Computed values

crystal & space group & system & functional & result & observed \\
\hline
Ta2O5 & Pmmn & +1.5% uniaxial strain along [001] & GGA-PBEsol & ΔE vs. the undeformed cell 3.046 meV/atom; σ (uniaxial, tension positive) 4.686 GPa & - \\
orthorhombic LaZrCoAu & Amm2, No. 38 & - & PW91 & ΔEf -0.29 eV atom⁻¹ & - \\
SnGeSi2O8 & P1 & +0.5% biaxial strain in the (001) plane & PET-MAD-S 1.6 (machine-learned potential) & mean atomic volume 15.4 A^3/atom & - \\
wurtzite AlAs & P6₃mc, No. 186 & (101̄0) plane strained biaxially by -1% & AM05 & mean atomic volume 23.0 A^3/atom & unstrained AlAs (F-43m): volume = 22.67 Å³/atom (diffraction) \\
NaLiY2Te4 & Cm & - & r²SCAN & ΔEf -1.54 eV atom⁻¹ & - \\
orthorhombic SrLaCuO₄ & Cmmm, No. 65 & (001) plane strained biaxially by -0.8% & r²SCAN & longest La–neighbour distance in the first coordination sphere 2.736 Å; lattice strain perpendicular to the (001) planes 0.753 % & - \\
tetragonal ordered FeSe₀.₅Te₀.₅ & P4mm, No. 99 & (001) plane strained biaxially by -2.4% & rev-vdW-DF2 & net spin moment 0.91 μ_B/atom & - \\
orthorhombic Mn₂GaB & Pmn2₁, No. 31 & - & GGA-PBEsol & net spin moment 0.97 μ_B/atom & - \\
orthorhombic ordered WZr₀.₅Ti₀.₅N₂ & Pmm2, No. 25 & - & PET-OMat-S (machine-learned potential) & mean atomic volume 10.5 A^3/atom & - \\
orthorhombic SnSi₂O₆ & C222, No. 21 & under uniaxial strain of -1.2% in the [010] direction & GGA-PBEsol & mean atomic volume 16.2 A^3/atom & - \\
L12 LaPd₃ & Pm3̄m, No. 221 & - & PET-OMat-S (machine-learned potential) & compression modulus 107 GPa & - \\
monoclinic InGa₃Al₂Sb₆ & Cm, No. 8 & under uniaxial strain of -2.4% in the [010] direction & HSE06@PBE & theoretical min. direct gap 0.791 eV & - \\